- Nb2Ba2O7 (#12), (1 1 0) slab, 12.4 Å thin film: r²SCAN+rVV10 ionisation energy 6.3 eV
- GaNa4I5 (#12), (1 0 0) slab, 13.1 Å thin film: DFT-PBEsol ionisation energy 4.8 eV
- SnGeSeTe (#160), (0 1 0) slab, 6.3 Å thin film: DFT-HSE06 ionisation energy 4.7 eV
- Ag2TeI6 (#162), two-dimensional (2D) nanosheet, thickness of 4 layers: MGGAC ionisation energy 6.3 eV
- platinum disulfide (#227), (0 0 1) slab, 10.0 Å thin film: DFT (LDA) ionisation energy 5.9 eV
- Ga3SeS2 (#8), two-dimensional (2D) nanosheet, thickness 1 layer: DFT (LDA) (remark: doubtful) ionisation energy 5.9 eV
- SnIn2TeO8 (#65), (0 1 0) slab, 7.0 Å thin film: DFT-HSE06 ionisation energy 8.8 eV
- HfTeHI (#160), two-dimensional (2D) nanosheet, thickness of 2 layers: r²SCAN+D3(BJ) (remark: doubtful) ionisation energy 3.3 eV
- KH2N (P21212), (010) surface, 10.5 Å film: PBEsol+D3(BJ) ionisation energy 3.0 eV
- PbZnSeTe (P3m1), sheet, 1 layer: rVV10 (remark: doubtful) ionisation energy 5.7 eV
- NiTa2F12 (P-1), sheet, 2 layers: DFT-r2SCAN ionisation energy 8.6 eV
- Pt4ZrS5Se5 (#8), two-dimensional (2D) nanosheet, thickness of 2 layers: r²SCAN+D3(BJ) (remark: doubtful) ionisation energy 5.8 eV
- YAsS (#62), (0 1 0) slab, 3.8 Å thin film: HISS ionisation energy 5.9 eV
- bismuth sulfobromide (#11), two-dimensional (2D) nanosheet, thickness of 3 layers: r²SCAN+D3(BJ) ionisation energy 6.7 eV
- potassium cuprate(III) (#63), (1 0 0) slab, 8.9 Å thin film: GAM ionisation energy 3.5 eV
- AsSeCl, neutral missing chlorine atom in a sheet, 36 atoms/cell: PBEsol+D3(BJ) (remark: doubtful) ionisation energy 4.6 eV
- ZnHgMgS3 (#44), (0 1 0) slab, 6.0 Å thin film: HSEsol ionisation energy 6.2 eV
- CdMgTe2 (#160), (11-20) slab, 6.9 Å thin film: DFT-PBEsol ionisation energy 5.5 eV
- LuTaO4 (C2/m), (001) surface, 13.4 Å film: DFT-HSE06 ionisation energy 8.5 eV
- SnTiS3Se, neutral tin antisite on the titanium site (next to 4 S and 2 Se) in a sheet, 36 atoms/cell: DFT-r2SCAN (remark: doubtful) ionisation energy 6.3 eV
- Y2MgBaO5 (#71), (1 0 0) slab, 7.5 Å thin film: vdW-DF-cx ionisation energy 3.9 eV
- tin monosulfide (#129), (1 0 0) slab, 10.4 Å thin film: DFT-PBEsol ionisation energy 4.3 eV; vs experiment: SnS (orthorhombic (GeS-type, Pnma)): ionisation energy = 4.87 eV ((100) face, XPS secondary cut-off)
- Cs2Te3 (#36), (1 1 0) slab, 13.7 Å thin film: HSE06@PBE ionisation energy 4.4 eV
- Al2SiSe (I-42d), (110) surface, 4.0 Å film: r²SCAN+D3(BJ) ionisation energy 5.4 eV
- HfSeH2 (#166), two-dimensional (2D) nanosheet, thickness of 3 layers: HSE12s+SOC ionisation energy 6.0 eV
- Sc2PtSn (P21/m), (010) surface, 4.4 Å film: DFT-r2SCAN ionisation energy 3.8 eV
- CsAgCl2 (P4/nmm), (100) surface, 7.4 Å film: MGGAC ionisation energy 5.6 eV
- cesium sodium iron chloride double perovskite (#225), (1 1 0) slab, 7.3 Å thin film: DFT-HSE06 ionisation energy 7.5 eV
- Cs2HOCl, (010) slab, around 9 Å in thickness, indices relative to the ordered structure's axes, outermost Cs exchanged for Tl: DFT-r2SCAN ionisation energy 4.8 eV
- TlGeF2Br (#11), two-dimensional (2D) nanosheet, thickness of 2 layers: r²SCAN+rVV10 ionisation energy 6.1 eV
- Al2In3Sb5 (#160), (11-20) slab, 4.5 Å thin film: DFT-HSE06 ionisation energy 5.3 eV
- MgHg2Te3 (Cmc21), (100) surface, 20.6 Å film: DFT-PBEsol ionisation energy 5.2 eV